When HgIn2NpCl6 (R3) is calculated with r2SCAN+rVV10, the volume is 34.6 Å³/atom.

We ran r2SCAN meta-GGA on NaPt(SO4)2 (C2/m) and found that its volume is 12.8 Å³/atom.

We ran r2SCAN meta-GGA on Y2ScAu3 (P4/mmm) and found that its volume is 21.8 Å³/atom.

When NaCaLaF6 (P3) is calculated with r2SCAN meta-GGA, the volume is 13.3 Å³/atom.

As measured, C10H8BCl2N2 (P-1) has a volume of 11.18 Å³/atom (100 K, diffraction). When C10H8BCl2N2 (P-1) is calculated with r2SCAN+rVV10, the volume is 10.8 Å³/atom.

We ran r2SCAN+rVV10 on C20H30MnN16O4S2 (P-1) and found that its volume is 10.0 Å³/atom.

When Zr3IrPd (Cmcm) is calculated with r2SCAN meta-GGA, the volume is 19.1 Å³/atom.

We ran r2SCAN+rVV10 on PaTe2I2 (C2/m) and found that its volume is 38.1 Å³/atom.